## cubic In1 Li3 (space group Fm-3m, no. 225)
revPBE results
K0: 24 GPa

## hexagonal H2 In1 Mg1 N1 (space group P-6m2, no. 187)
rev-vdW-DF2 results
formation energy from the elements: 0.5 eV atom⁻¹

## CaCdF4 (space group Cmmm)
GGA-PBEsol results
remark: without LO-TO splitting
highest-frequency Γ mode without LO–TO splitting: 444 cm^-1

## rock-salt BaSe (space group Fm-3m, no. 225)
MACE-MPA-0+D3(BJ) (machine-learned potential) results
K0: 44 GPa
measured: bulk modulus = 43 GPa (high-pressure x-ray diffraction)

## TaVCSi (space group R3m), at 5 GPa
GGA-PBEsol results
density of states within about 0.2 eV of the Fermi energy: 0.894 states/eV per atom
mean Fermi velocity ⟨vF⟩: 3.496 10⁵ m/s

## A15 Mo3Pt (space group Pm-3n)
PET-OMAD-S (machine-learned potential) results
formation energy from the elements: -0.1 eV atom⁻¹

## Bi2Te3, sheet
GGA-PBE results
remark: without LO-TO splitting
highest-frequency Γ mode without LO–TO splitting: 144 cm^-1

## GeSc2Te4 (space group I-4m2)
GGA-PBE results
remark: without LO-TO splitting
highest-frequency Γ mode without LO–TO splitting: 209 cm^-1

## W4CoNi (space group R-3m), at 9 GPa
GGA-PBEsol results
density of states within about 0.2 eV of the Fermi energy: 1.090 states/eV per atom
spin polarisation in the vicinity of the Fermi level: -4.27 %
largest on-site spin moment: 0.505 Bohr magnetons

## rhombohedral Bi2 I2 P2 Sn1 (space group R3m, no. 160)
DFT-LDA results
volume: 28 Å3/atom

## tetragonal ordered MgS0.5Se0.5 (space group P-4m2, no. 115)
DFT-LDA results
remark: doubtful: the pseudopotential, basis or grid may have caused an error
softest optical mode frequency at q = 0 (negative if unstable): 152.5 cm^-1

## monoclinic ordered Sn0.75Ge0.25O2 (space group C2/m, no. 12)
GGA-PBEsol results
effective mass of electrons: 0.18 m0

## δ-TiN
GGA-PBEsol results
K0: 297 GPa
measured: bulk modulus = 318 GPa (rock-salt)

## orthorhombic O4 Ta1 Y1 (space group Cmmm, no. 65), on the lattice of ScTaO4
WC results
calculated smallest direct gap: 2.939 eV
measured: unstrained O4 Ta1 Y1 (C2/c): optical gap = 5.0 eV (single crystal, absorption edge from Tauc plots of polarized transmittance)

## tetragonal O3 Pb1 Zr1 (space group P4mm, no. 99), -1.5% biaxial strain in the (001) plane
DFT-LDA results
ΔE vs. the undeformed cell: 4.602 meV/atom
mean in-plane stress (negative in compression): -3.496 GPa

## hexagonal Mo1 N2 Ti1 (space group P-6m2, no. 187), -1.5% biaxial strain in the (0001) plane, other dimensions held
PET-MAD-S 1.6 (machine-learned potential) results
ΔE vs. the undeformed cell: 8.664 meV/atom
mean in-plane stress (negative in compression): -9.705 GPa